First-principles data

r²SCAN predicts that Hf3MoN6 [Cmc21, #36] has an E_f of -1.41 eV atom⁻¹.
r2SCAN+rVV10 predicts that B2HoNi5 [Immm, #71] has an E_f of -0.46 eV atom⁻¹.
r²SCAN gives W2MoMn3B4 [Amm2] an E_f of -0.42 eV atom⁻¹.
r2SCAN+rVV10 predicts that stannite-type copper zinc silicon selenide has an E_f of -0.47 eV atom⁻¹.
r²SCAN gives Ca4MgSn3 [I4/mcm, #140] an E_f of -0.71 eV atom⁻¹.
r²SCAN predicts that Ag5Ga5Sr2 [Pmmm, #47] has an E_f of -0.28 eV atom⁻¹.
r2SCAN+rVV10 predicts that 1T-palladium ditelluride has an E_f of -0.35 eV atom⁻¹. Experimentally, it has a formation enthalpy of -75.75 kJ/mol (298.15 K, solution calorimetry).
r²SCAN predicts that BS3Tm4 [Cmmm, #65] has an E_f of -1.89 eV atom⁻¹.
r2SCAN+rVV10 gives CuPO4 [C2/c] an E_f of -1.62 eV atom⁻¹.
HSE06 gives zircon-type scandium vanadate [I41/amd, #141] an E_f of -3.00 eV atom⁻¹.
r2SCAN+rVV10 predicts that Bi2SrTe4 [R-3m, #166] has an E_f of -0.73 eV atom⁻¹.
r2SCAN+rVV10 predicts that As2Se2Te [R-3m, #166] has an E_f of -0.02 eV atom⁻¹.
r²SCAN predicts that AsSc3Te2 [C2/m, #12] has an E_f of -1.44 eV atom⁻¹.
r2SCAN+rVV10 predicts that NiTe2V [Pmna, #53] has an E_f of -0.41 eV atom⁻¹.
r²SCAN predicts that Mg3Ni4Al2 [P-3m1] has an E_f of -0.30 eV atom⁻¹.
r²SCAN predicts that AlSe3Y [Pnma, #62] has an E_f of -1.50 eV atom⁻¹.
r²SCAN predicts that Cu2Er2Pb [P4/mbm, #127] has an E_f of -0.43 eV atom⁻¹.
r²SCAN gives langasite-type calcium gallogermanate an E_f of -2.32 eV atom⁻¹.
r²SCAN predicts that IrMgY [Pnma, #62] has an E_f of -0.71 eV atom⁻¹.
r²SCAN gives As4Sr3 [Fdd2, #43] an E_f of -1.15 eV atom⁻¹.
r²SCAN predicts that OSm3Zn [Cmcm, #63] has an E_f of -1.39 eV atom⁻¹.
GGA-PBEsol gives CsCl-type ScZn an E_f of -0.39 eV atom⁻¹. Experimentally, it has a formation enthalpy of -83 kJ/mol (298 K, high-temperature direct synthesis calorimetry).
GGA-PBEsol gives La2Sb2Y [P4/mbm, #127] an E_f of -1.07 eV atom⁻¹.
r²SCAN predicts that BiNaO2 [C2/c, #15] has an E_f of -1.48 eV atom⁻¹.